compound & symmetry & method & remark & result & experiment \\
\hline
EuNi₅As₃ & Cmcm & r²SCAN & the magnetic order is undecided & site magnetic moment (max.) 6.76 μB; volume magnetization μ0M 0.00 T; abs(P(EF)) 0.0 %; energy change from FM to the most stable non-FM ordering 0.0 meV per magnetic atom & saturation moment per atom 0.81 μB (orthorhombic LaCo5P3-type, in a saturating field, isothermal magnetisation) \\
wolframite-type MnMoO₄ & - & GGA-PBE & - & site magnetic moment (max.) 3.78 μB; volume magnetization μ0M 0.00 T; energy change from FM to the most stable non-FM ordering -65 meV per magnetic atom & - \\